DFT results

We ran MACE-MPA-0 (machine-learned potential) on ordered InP0.5Sb0.5 (space group R-3m, no. 166) and found that its volume is 25.0 Å^3/atom.
When Co2GaAs (space group P21) is calculated with SevenNet-l3i5 (machine-learned potential), the volume is 12.6 Å^3/atom.
We ran rev-vdW-DF2 on orthorhombic germanium monosulfide (space group Pnma, no. 62) and found that its volume is 20.9 Å^3/atom. As measured, it has a volume of 20.48 Å³/atom (diffraction).
When ordered MgSe0.5Te0.5 (space group Pmn21, no. 31) is calculated with PET-MAD-S 1.6 (machine-learned potential), the volume is 29.9 Å^3/atom.
When CoNiSi2 (space group P21, no. 4) is calculated with DFT (PBE), the volume is 11.1 Å^3/atom.
When HfSnSi2O8 (space group Imm2, no. 44) is calculated with DFT (PBE), the volume is 10.4 Å^3/atom.
When Si2GeN4 (space group Imma) is calculated with PET-MAD-S 1.6 (machine-learned potential), the volume is 8.8 Å^3/atom.
We ran r2SCAN+rVV10 on Ti4C3N (space group Pm-3m, no. 221) and found that its volume is 9.9 Å^3/atom.
When ScInN2 (space group P4/mmm) is calculated with PET-MAD-S 1.6 (machine-learned potential), the volume is 12.0 Å^3/atom.
When Cd2Zn4S3Te3 (space group Cm, no. 8) is calculated with MACE-MPA-0 (machine-learned potential), the volume is 26.7 Å^3/atom.
We ran DFT (PBEsol) on BaFe2Al9 (space group P6/mmm, no. 191) and found that its volume is 17.7 Å^3/atom.
We ran DFT (PBEsol) on Ta3V3AsP5 (space group Cm) and found that its volume is 14.5 Å^3/atom.